First-principles data

GGA-PBEsol predicts that CeNiAs (P63/mmc) has a K0 of 116 GPa.

HSE gives Pb2SnMgSe4 (Pm) a computed lowest direct band-gap energy E_dir of 1.891 eV.

GGA-PBEsol predicts that quaternary Heusler MnCoNiSn (F-43m) (-0.5% biaxial strain in the (001) plane) has a lowest optical-branch frequency at the BZ center (negative for an imaginary mode) of 177.4 cm-1.

r²SCAN predicts that Ca2CdAs2 (Cmc21) has an average high-frequency dielectric constant of 9.179 and a static refractive index n(0) averaged over directions of 3.030.

DD-r²SCANH predicts that Be2CdZn2S5 (R3m) (in the Be2CdZn2Se5 lattice) has a computed E_gap of 3.40 eV.

As measured, Li3TaO4 (alloy, Fm-3m) has a band gap of 4.65 eV. v2-sregTM predicts that Li3TaO4 (C2/m) has a computed E_gap of 2.84 eV.

LDA gives Ti2SiN (R-3m) a heat of formation of -1.42 eV/atom.

PET-MAD-S 1.6+D3(BJ) (machine-learned potential) gives TeAsCl (P63mc) a heat of formation of -0.40 eV/atom.